Calculated properties

monoclinic RaS2 in C2/c, #15; DFT-PBEsol; cell volume per atom 30 A^3/atom
tetragonal Y5LuRu4Ni2 in I4/mmm, #139; DFT-HSE06; cell volume per atom 19 A^3/atom
Mg2GeO4 in Cmc21; rigid-ion Morse (force field); cell volume per atom 10 A^3/atom; vs experimental value: Mg2GeO4 (Fd-3m): volume = 10.01 Å³/atom (diffraction)
orthorhombic Sc8C2Bi3Pb in Amm2, #38; PET-OMat-S (machine-learned potential); cell volume per atom 22 A^3/atom
orthorhombic Hg2Zn3Se5 in Imm2, #44; Stillinger-Weber (force field); cell volume per atom 25 A^3/atom
rhombohedral La4Cu4S7O in R3m, #160; DFT-PBEsol; cell volume per atom 26 A^3/atom
tetragonal AgTeCl5F in I4mm, #107; DFT-PBEsol; cell volume per atom 29 A^3/atom
In3AlAs4 in P3m1; r²SCAN+rVV10; cell volume per atom 27 A^3/atom
cubic V6CrGa in Pm-3, #200; DFT-HSE06; cell volume per atom 13 A^3/atom
tetragonal CsKMnCl4Br2 in I-4m2, #119; MACE-MPA-0 (machine-learned potential); cell volume per atom 32 A^3/atom
tetragonal HfTaC2 in P4/nmm, #129; SevenNet-l3i5 (machine-learned potential); cell volume per atom 12 A^3/atom
orthorhombic In2TeS in Pmn21, #31; DFT-PBEsol; cell volume per atom 27 A^3/atom
HfZr2Cu in P4/mmm; MACE-MPA-0 (machine-learned potential); cell volume per atom 20 A^3/atom
hexagonal ScPtZn in P-62m, #189; r²SCAN+D3(BJ)-ATM; cell volume per atom 17 A^3/atom
tetragonal Ti2Au2AlTl in P-4m2, #115; HISS; cell volume per atom 20 A^3/atom
MgSc3Zn in Cmcm; DFT-PBEsol; cell volume per atom 21 A^3/atom
orthorhombic AuCu4Mg3Zn in Fmm2, #42; DFT-PBEsol; cell volume per atom 15 A^3/atom
Zr2TiSnO8 in C222; DFT-HSE06; cell volume per atom 13 A^3/atom
Pd2In2Ga in Cm; DFT-r2SCAN; cell volume per atom 19 A^3/atom
Fe3C-type Pt3Si; PET-OMat-S (machine-learned potential); cell volume per atom 15 A^3/atom
monoclinic MgGaVS3Se in Cm, #8; DFT-PBEsol; cell volume per atom 23 A^3/atom
trigonal SrMg2P2O8 in P-3, #147; DFT-r2SCAN; cell volume per atom 14 A^3/atom
LaY2ScO6 in Cm; DFT-PBEsol; cell volume per atom 14 A^3/atom
rhombohedral HfTiNi2Si2 in R3m, #160; DFT-PBEsol; cell volume per atom 15 A^3/atom